DFT results

crystal; symmetry; case; lab value; method; remark; result
GaSn; I-4m2; -; -; PBEsol; -; "near-Fermi-level density of states (DOS, window half-width ≈ 0.2 eV) 0.488 states/eV per atom; average electron speed at the Fermi level 11.56 10⁵ m/s"
N3Nb2Ti; P-3m1; constrained to the ZrNb2N3 lattice; -; PW91; -; near-Fermi-level density of states (DOS, window half-width ≈ 0.2 eV) 0.526 states/eV per atom
L12 FePt3; Pm-3m; -; ordered moment 3.3 μB (for Fe, neutron diffraction); r2SCAN; not the ground state; "near-Fermi-level density of states (DOS, window half-width ≈ 0.2 eV) 0.742 states/eV per atom; average electron speed at the Fermi level 4.237 10⁵ m/s; spin polarization ratio near the Fermi energy -23.79 %; largest atomic spin magnetic moment 3.527 μ_B"
NbTaW2; P2/m; uniaxial [010] strain of +1.5%; -; PBE; -; "near-Fermi-level density of states (DOS, window half-width ≈ 0.2 eV) 0.723 states/eV per atom; E_strain 1.854 meV per atom; uniaxial stress (+ tensile, − compressive) 2.395 GPa"